compound, symmetry, system, method, remark, result, lab value
TiCoNiGa, I-4m2, at 4 GPa, HSE06 hybrid DFT, -, "near-Fermi-level density of states (DOS, window half-width ≈ 0.2 eV) 0.120 states/eV per atom", -
ZrNiCuAl, P3̄m1, -, DFT-LDA, -, "near-Fermi-level density of states (DOS, window half-width ≈ 0.2 eV) 0.530 states/eV per atom", -
HfV₄, C2/m, -, DFT (PBEsol), -, "near-Fermi-level density of states (DOS, window half-width ≈ 0.2 eV) 1.531 states/eV per atom; VRH shear modulus G 21.19 GPa; polycrystalline Young's modulus (Hill) 60.90 GPa; Voigt-Reuss-Hill Poisson ratio ν_VRH 0.437; longitudinal wave velocity of the polycrystalline aggregate 4.664 km/s; transverse sound velocity vt of the polycrystalline aggregate 1.562 km/s", -
TiAgZnGa, Pmmm, -, DFT-LDA, -, "near-Fermi-level density of states (DOS, window half-width ≈ 0.2 eV) 0.612 states/eV per atom; ⟨vF⟩ 4.061 10⁵ m/s", -
SnTi₂Te₆, C2/m, -, rVV10, doubtful, "near-Fermi-level density of states (DOS, window half-width ≈ 0.2 eV) 0.529 states/eV per atom", -
HfPb2, P4/nmm, on the lattice of HfSb2, LDA (VWN), -, "near-Fermi-level density of states (DOS, window half-width ≈ 0.2 eV) 0.650 states/eV per atom", -
Ag₂Sn, C2/c, -, r2SCAN meta-GGA, -, "near-Fermi-level density of states (DOS, window half-width ≈ 0.2 eV) 0.257 states/eV per atom", -
C49 HfSi₂, Cmcm, -, DFT-LDA, -, "near-Fermi-level density of states (DOS, window half-width ≈ 0.2 eV) 0.218 states/eV per atom", -
In₂AlNAs₂, P3m1, in the unit cell of In₂AlNSb₂, DFT (PBEsol), -, "near-Fermi-level density of states (DOS, window half-width ≈ 0.2 eV) 0.150 states/eV per atom", -
Y₄OS₃, Cmmm, -, DFT-LDA, "doubtful: the average over energy may be far from the value at the Fermi level itself, and can even change the other way", "near-Fermi-level density of states (DOS, window half-width ≈ 0.2 eV) 0.357 states/eV per atom", -
RuWO5, Amm2, -, HSE06 hybrid DFT, -, "near-Fermi-level density of states (DOS, window half-width ≈ 0.2 eV) 0.167 states/eV per atom", -
C38-type MnAlGe, -, under biaxial strain of +2% in the (110) plane, r2SCAN meta-GGA, -, "near-Fermi-level density of states (DOS, window half-width ≈ 0.2 eV) 0.372 states/eV per atom; DOS spin polarization near EF 40.39 %; maximum local spin moment 2.761 Bohr magnetons; energy difference ΔE with respect to the unstrained lattice 9.811 meV per atom; half-trace of the in-plane stress tensor (compression negative) 4.840 GPa", "unstrained MnAlGe (P4/nmm): ordered moment 1.4 μB (powder, for Mn, neutron diffraction)"
TiZr, I4/mmm, -, HSE06 hybrid DFT, -, "near-Fermi-level density of states (DOS, window half-width ≈ 0.2 eV) 1.173 states/eV per atom", -
Ta₃Rh₅, Cmmm, under biaxial strain of +1.6% in the (001) plane, LAK, -, "near-Fermi-level density of states (DOS, window half-width ≈ 0.2 eV) 0.635 states/eV per atom", -
ScPdAg, P6₃/mmc, -, HSE12, -, "near-Fermi-level density of states (DOS, window half-width ≈ 0.2 eV) 0.479 states/eV per atom", -
Sc₂InTe, R3m, -, r2SCAN meta-GGA, -, "near-Fermi-level density of states (DOS, window half-width ≈ 0.2 eV) 0.743 states/eV per atom; polarization-averaged intraband plasma energy 2.655 eV; in-plane Drude plasma frequency 2.770 eV; intraband plasma frequency ωp (E ∥ c) 2.407 eV; bulk resistivity × MFP, directional mean 22.71 10⁻¹⁶ Ω m²; ab-plane ρ × λ 20.05 10⁻¹⁶ Ω m²", -